According to DFT (PBEsol), SnSSe in Imma (remark: doubtful: it includes the strain energy of another functional's geometry) has a formation energy from the elements of -0.43 eV/atom.

At the DFT (PBE) level, V in Im-3m shows a single-crystal elastic constant C44 of 22.87 GPa, a Hill-averaged Poisson ratio of 0.410, a polycrystalline P-wave velocity of 6.045 km s⁻¹, a transverse wave speed c_T in a polycrystalline solid of 2.359 km s⁻¹ and a Debye temperature Θ_D from the average sound velocity of 334.7 K. When V (Im-3m) is measured, the C44 is 43 GPa (bcc), the Poisson's ratio is 0.365 (isotropic mean value), the longitudinal speed of sound is 6000 m/s (bcc), the transverse speed of sound is 2.69 km/s and the Debye temperature is 399 K (compiled low-temperature limit).

At the DFT (PBE) level, the ytterbium scandium silicide YbScSi₂ in Amm2 (-0.75% biaxial strain in the (100) plane) shows an a of 3.760 Å, a unit cell dimension b of 4.182 Å, a c of 10.31 Å, a density ρ of 5.617 g/cm3, an average nearest-neighbor distance of 2.648 Å and a shortest Si nearest-neighbour distance of 2.425 Å.

According to DFT (PBEsol), Hf2Zr2TiS10 in R-3m has a density ρ of 5.621 g/cm3, an average nearest-neighbor distance of 2.507 Å, an a of 4.651 Å, a c of 42.94 Å and an average S-site bond length (first coordination sphere) of 2.753 Å.